Formation energy, by material and method

hexagonal Y(OH)3. In the lab it is -1435 kJ/mol, or -2.125 eV/atom (formation enthalpy, 298 K). Calculations give -2.151 eV/atom with r2SCAN+rVV10, -1.954 eV/atom with DFT (PBE), -2.065 eV/atom with HSE06 hybrid DFT, -2.054 eV/atom with DFT (PBEsol), -1.99 eV/atom with SevenNet-0 (machine-learned potential), -2.104 eV/atom with r2SCAN meta-GGA, -2.374 eV/atom with DFT-LDA and -1.995 eV/atom with SevenNet-l3i5+D3(BJ) (machine-learned potential).

NbOCl3 (P42/mnm). In the lab it is -879.5 kJ/mol, or -1.823 eV/atom (formation enthalpy, 298 K), -212.7 kcal/mol, or -1.845 eV/atom (formation enthalpy) and -887 kJ/mol, or -1.84 eV/atom (formation enthalpy, 298 K). Calculations give -1.974 eV/atom with r2SCAN+rVV10.

stannite-type Ag2FeSnS4. Experiment gives -322.1 kJ/mol, or -0.4173 eV/atom (formation enthalpy, 298 K, solid-state EMF), -345.3 kJ/mol, or -0.4473 eV/atom (formation enthalpy, powder, 298 K, solid-state EMF at 450-514 K) and -330.2 kJ/mol, or -0.4278 eV/atom (formation enthalpy, 298 K, solid-state EMF). Calculations give -0.47 eV/atom with HSE06 hybrid DFT, -0.382 eV/atom with r2SCAN meta-GGA and -0.261 eV/atom with DFT (PBE).

alpha-quartz-type BeF2. Experiment gives -1027 kJ/mol, or -3.547 eV/atom (formation enthalpy, 298 K, Kubaschewski thermochemical tables) and -1026.8 kJ/mol, or -3.5474 eV/atom (formation enthalpy, quartz type, 298 K). Calculations give -3.503 eV/atom with r2SCAN meta-GGA, -3.525 eV/atom with r2SCAN+rVV10, -3.261 eV/atom with DFT (PBEsol), -3.245 eV/atom with SevenNet-0 (machine-learned potential), -3.271 eV/atom with SevenNet-l3i5+D3(BJ) (machine-learned potential), -3.416 eV/atom with HSE06 hybrid DFT, -3.251 eV/atom with DFT (PBE) and -3.312 eV/atom with SevenNet-l3i5 (machine-learned potential).

AuCu3-type LuGa3. Experiment gives -209 kJ/mol, or -0.541 eV/atom (formation enthalpy, high-temperature direct synthesis calorimetry). Calculations give -0.503 eV/atom with r2SCAN meta-GGA, -0.512 eV/atom with MACE-MPA-0 (machine-learned potential), -0.505 eV/atom with HSE06 hybrid DFT, -0.558 eV/atom with DFT-LDA, -0.478 eV/atom with DFT (PBE), -0.564 eV/atom with SCAN, -0.53 eV/atom with DFT (PBEsol) and -0.506 eV/atom with r2SCANh.

β-Pu2O3. Measurements give -402.7 kcal/mol, or -3.493 eV/atom (formation enthalpy, hexagonal, integrated partial molar heats, corrected to 298 K, solution calorimetry of oxygen), -408.7 kcal/mol, or -3.545 eV/atom (formation enthalpy, hexagonal, derived from high-temperature data corrected to 298 K, emf oxygen potentials), -1715.4 kJ/mol, or -3.5558 eV/atom (formation enthalpy, beta) and -1656 kJ/mol, or -3.433 eV/atom (formation enthalpy, β (A), La2O3 type hexagonal). Calculations give -3.217 eV/atom with MACE-MPA-0 (machine-learned potential), -3.136 eV/atom with DFT (PBEsol), -3.381 eV/atom with r2SCAN meta-GGA and -3.466 eV/atom with r2SCAN+U.

bismoclite (BiOCl). In the lab it is -369 kJ/mol, or -1.27 eV/atom (formation enthalpy, tetragonal), -371 kJ/mol, or -1.28 eV/atom (formation enthalpy, 298 K), -366.9 kJ/mol, or -1.268 eV/atom (formation enthalpy, 298.15 K) and -365.3 kJ/mol, or -1.262 eV/atom (formation enthalpy, E0_1 type, 298 K). Calculations give -1.273 eV/atom with DFT (PBE), -1.23 eV/atom with HSE06 hybrid DFT and -1.334 eV/atom with SevenNet-0 (machine-learned potential).

Ruddlesden-Popper Sr3Fe2O6 (I4/mmm). In the lab it is -684.6 kcal/mol, or -2.699 eV/atom (formation enthalpy, 298 K). Calculations give -2.566 eV/atom with r2SCAN+U+rVV10, -2.42 eV/atom with HSE06 hybrid DFT, -2.52 eV/atom with r2SCAN meta-GGA, -2.55 eV/atom with r2SCAN+U, -2.551 eV/atom with PBE+U and -2.578 eV/atom with r2SCAN+rVV10.